With PBEsol, we obtain for Zn5HgTe6 (P1) a cell volume per atom of 26.0 A^3/atom.
With SOGGA11, we obtain for WMoRu5Ir (C2) (remark: doubtful: it includes the strain energy of another functional's geometry) a formation energy of -0.16 eV atom⁻¹.
With OFR2, we obtain for Ir2CoNiAl4 (P4/mmm) a formation energy of -0.78 eV atom⁻¹.
With BLYP, we obtain for In4GaSb2As3 (Cm) (-1% biaxial strain parallel to (100)) a calculated band gap of 0.00 eV.
With B3LYP, we obtain for Ge2Te5 (C2/m) (shear strain of +5.4% between the [100] and [010] directions) (remark: doubtful) a calculated band gap of 1.13 eV.
With PET-OMat-S (machine-learned potential), we obtain for Ni4AgAl5 (P4/mmm) (remark: without LO-TO splitting) a maximum zone-center phonon frequency (no LO-TO splitting) of 356 cm-1.
Calculations on La2Zn5Al3 (P-4m2) (under 3 GPa) with r²SCAN yield a cell volume per atom of 19.2 A^3/atom.
With WC, we obtain for Ta4V6GeSi (P-3m1) (+2% biaxial strain in the (0001) plane, other dimensions held) an average DOS within approximately ±0.4 eV of the Fermi level of 1.141 states/eV per atom.
With r²SCAN, we obtain for SrCaMoO5 (P1) (remark: doubtful) a reciprocal of the direction-averaged inverse hole effective mass of 2.992 m_0.
Calculations on Ag8Sn (I4/mmm) with WC (remark: doubtful) yield an average DOS within approximately ±0.2 eV of the Fermi level of 0.238 states/eV per atom.
Calculations on SrPd2SnP (I4mm) (-2.4% biaxial strain parallel to (001)) with r²SCAN yield an average DOS within approximately ±0.2 eV of the Fermi level of 0.468 states/eV per atom, an E_strained − E_unstrained of 8.950 meV atom⁻¹ and a direction-averaged in-plane stress σip (positive for tension) of -2.763 GPa.
Calculations on WRu6Ti5 (Cmmm) with PET-OMat-S (machine-learned potential) yield a formation energy of -0.58 eV atom⁻¹.
Calculations on AmOCl (P4/nmm) (+2.25% uniaxial deformation along [110], cell otherwise fixed) with mBEEF yield a maximum site-projected spin moment of 6.145 μB.
Calculations on RuCu2O2F4 (C2/m) with PBEsol yield a reciprocal of the direction-averaged inverse hole effective mass of 1.881 m_0 and a 50th-percentile optical transition energy of 1.212 eV.
Calculations on Cd2Be4Se3Te3 (P3m1) with r²SCAN yield a calculated band gap of 0.92 eV.
Calculations on InAl2P3 (C2/m) (under 1.5 GPa) with HSE06 yield a calculated band gap of 1.16 eV.
With HSE06, we obtain for BaSeP2O8 (C2/m) (-4.5% biaxial strain parallel to (001)) a lattice constant a of 7.796 angstrom, a unit cell dimension b of 4.992 angstrom, a lattice constant c of 8.147 angstrom, a volumetric mass density of 4.275 g/cc, an average nearest-neighbor distance ⟨dNN⟩ of 1.658 angstrom and a minimum first-shell distance around P of 1.507 angstrom.
Calculations on RuAg2O2F4 (C2/m) (biaxially strained by -3% in the (010) plane, cell otherwise fixed) with TPSSh yield a calculated lowest direct band-gap energy E_dir of 1.671 eV.
With PBEsol, we obtain for Cs2InSbI6 (Fm-3m) a cell volume per atom of 45.7 A^3/atom.
Calculations on Ac2SeTeCl2 (P-3m1) with HSE06 yield a formation energy of -2.18 eV atom⁻¹.
With rVV10, we obtain for C6H12Bi2O8 (P-1) a lowest optical-branch frequency at the BZ center (negative for an imaginary mode) of 29.11 cm-1.
With r²SCAN, we obtain for ZnAl4As4S (R3m) a cell volume per atom of 22.3 A^3/atom.
Calculations on Ba3SiSe (Imma) with vdW-DF-C09 yield a formation energy of -1.01 eV atom⁻¹.
Calculations on Cu2Co2TeO6 (C2/m) with MACE-MPA-0 (machine-learned potential) yield a Hill shear modulus of 30.83 GPa, a Young's modulus E in the Hill approximation of 81.59 GPa, a Poisson's ratio νH in the Hill approximation of 0.323, a vL (polycrystal) of 4.811 km s⁻¹, a polycrystalline transverse sound velocity of 2.458 km s⁻¹ and a θD^el of 341.3 K.
With PBEsol, we obtain for NaTaO3 (Cmmm) a cell volume per atom of 12.8 A^3/atom. In experiments on NaTaO3 (Pnma), the volume is 11.74 Å³/atom (diffraction).
With r²SCAN, we obtain for Co3Si (Cmcm) an average DOS within approximately ±0.2 eV of the Fermi level of 0.474 states/eV per atom, a spin polarization near the Fermi level of -9.47 %, a Hill shear modulus of 111.0 GPa, a Young's modulus E in the Hill approximation of 286.7 GPa, a maximum site-projected spin moment of 1.927 μB and a Poisson's ratio νH in the Hill approximation of 0.291.
With LDA, we obtain for rock-salt BaS (Fm-3m) (+2.4% biaxial strain in the (111) plane) a cell volume per atom of 31.8 A^3/atom. In experiments on unstrained BaS (Fm-3m), the volume is 32.58 Å³/atom (diffraction).
With r²SCAN, we obtain for Ir3Au2 (R-3m) a cell volume per atom of 15.5 A^3/atom.
With HSE06+D3, we obtain for C10H6O2 (P-1) a volumetric mass density of 1.437 g/cc, an average nearest-neighbor distance ⟨dNN⟩ of 1.178 angstrom, a lattice constant a of 5.819 angstrom, a unit cell dimension b of 7.362 angstrom, a lattice constant c of 8.965 angstrom and a mean bond length between the O site and its 2 nearest neighbours of 1.367 angstrom.
Calculations on Hg2Cd2S3Te (Cm) with HSE12s yield a calculated band gap of 0.49 eV.
Calculations on MnI3 (P63/mcm) (spins up-up-down-down) with rev-vdW-DF2 yield a magnetic moment of 0.00 μB per atom.
Calculations on Rb2LaReN4 (I-4) with PBEsol yield a lowest optical-branch frequency at the BZ center (negative for an imaginary mode) of -33.07 cm-1.